DFT results

According to HSE, RbTlSb2Te4 (R-3m, #166) has a formation energy of -0.4 eV per atom. According to r²SCAN, NaCa4(BO3)3 (C2, #5) has a density of 3.02 g/cm³ and a cohesive energy of 6.14 eV/atom. As measured, NaCa4(BO3)3 (Ama2) has a density of 3.056 g/cm³ (polycrystal, X-ray density, powder X-ray diffraction). According to r²SCAN, NaAlSi2S6 (Cc) has an energy above competing phases of 4 meV/atom. At the GGA-PBEsol level, TiNiP (Pnma) shows a volume of 12 Å³ per atom. At the r²SCAN level, Cs2SnSb2 (Ibam, #72) shows a volume of 48 Å³ per atom. According to HSE, NaSr4B3N6 (Im-3m, #229) has a computed band gap of 3.1 eV. At the r2SCAN+rVV10 level, Cs2PdSn6 (P-62m, #189) shows a density of 5.54 g/cm³, an energy above competing phases of 113 meV/atom, a cohesive energy of 3.22 eV/atom and a states at Fermi level of 0.72 per eV per atom. At the GGA-PBEsol level, NaY3Bi2Te2 (R-3m, #166) shows a phonon-limited resistivity at 300 K of 68 μΩ cm. According to the Bethe-Salpeter equation (on r2SCAN's bands), HBO2 (P212121, #19) (gap: G0W0) has a binding energy of the lowest singlet exciton by the Bethe-Salpeter equation of 0.941 eV, a height of the first bright exciton above the lowest singlet of 370 meV, a separation of the lowest singlet from the first that isn't dark of 370 meV, a total oscillator strength of the first bright exciton of 1.05 per nm³, a best-polarised oscillator strength of the first bright exciton of 3.1 per nm³ and a height of the lowest singlet exciton above the lowest triplet of 140.4 meV. According to r²SCAN, LaThTaO6 (P-62c) has a static dielectric constant of 20. According to PBEsol with the coupling to phonons, Co2AlSi3 (P-4m2, #115) has a Sommerfeld coefficient γ of 10.61 mJ/(mol K²). At the HSE level, RbTa(AsO4)2 (P-3m1, #164) shows a formation energy of -1.9 eV per atom. According to r²SCAN, CsTaMoO6 (Ima2, #46) has a computed least direct gap of 3.22 eV. According to DD-RSH-CAM with spin-orbit coupling, SbAs (P63mc) has a computed band gap of 1.2 eV. In the lab, SbAs (R3m) shows a band gap of 0 eV (metallic, no gap). According to r²SCAN, ZrVO3(PO4) (R-3, #148) has a volume of 17 Å³ per atom. At the r²SCAN level, Pd3SnH (Pm-3m, #221) shows a volume of 13 Å³ per atom. At the r²SCAN level, K2ReH9 (P-62m, #189) shows an electronic permittivity of 2.69, a lowest optical vibration at Γ of 45 cm⁻¹ and a highest vibration at Γ, with the longitudinal shift of 2077 cm⁻¹. At the r²SCAN level, Th2O2SeS (P4/nmm, #129) shows a magnetic moment of 0.0 μB per atom. At the a calculation of effective masses (r2SCAN on HSE06's structure, without spin-orbit coupling) level, Ba2BiNbO6 (R-3, #148) shows a hole mass in the lightest direction of 0.38 mₑ, a hole mass in the heaviest direction of 0.54 mₑ, a holes' distance to the next band at their edge of 1.99 eV, an electrons' least distance to the next band, among the states near their edge of 0.30 eV and a holes' least distance to the next band, among the states near their edge of 1.55 eV. According to PBEsol, for one domain at 0 K, Na3SBr (R3c) has a size of the longitudinal piezoelectric coefficient d along c of 12.8 pC/N. According to an optimally tuned hybrid (PBE-based, with a spin-orbit correction), delafossite CuRhO2 (R-3m, #166) has a computed excess of the least direct gap over the band gap, by the optimally tuned hybrid of 0.72 eV. At the HSE level, Rb2K2BeP2 (R-3m) shows a computed least direct gap of 1.79 eV. At the r2SCAN+D4 level, HgNbO3 (C2/m, #12) shows a computed band gap of 2.8 eV. According to r²SCAN, TaI2OF5 (Cm, #8) has a field gradient Vzz at I of 222.20 10²¹ V/m², an asymmetry η of the gradient at I of 0.02 and a frequency of ¹²⁷I's highest NQR line of 1108.8 MHz. At the r²SCAN level, Li3GaAl2O6 (Pna21, #33) shows a formation energy of -2.7 eV per atom. At the r²SCAN level, ScIrSb (Pnma) shows a density of 10.25 g/cm³, an energy above competing phases of 87 meV/atom, a cohesive energy of 5.45 eV/atom and a states at Fermi level of 0.42 per eV per atom. At the r2SCAN, initial state alone level, LiTiIr2 (P4/mmm, #123) (element: Ir) shows a mean initial-state estimate of the Ir 4f7/2 binding energy of 59.48 eV. According to r²SCAN, SrB2Se2S2 (Cc, #9) has a density of 3.25 g/cm³, an energy above competing phases of 2 meV/atom and a cohesive energy of 4.56 eV/atom. At the optB86b-vdW level, CsNbB2O6 (Cm, #8) shows a volume of 15 Å³ per atom. When CsNbB2O6 (Pmn21) is measured, the volume is 14.58 Å³/atom (diffraction). At the r2SCAN+rVV10 level, Tl2CaSnS3 (R3m) shows a magnetic moment of 0.0 μB per atom. According to r²SCAN, NaLiSO4 (P1) has a formation energy of -1.9 eV per atom. According to linear response in r2SCAN, ZrInH (P-6m2, #187) has an electron-phonon coupling λ of 0.32.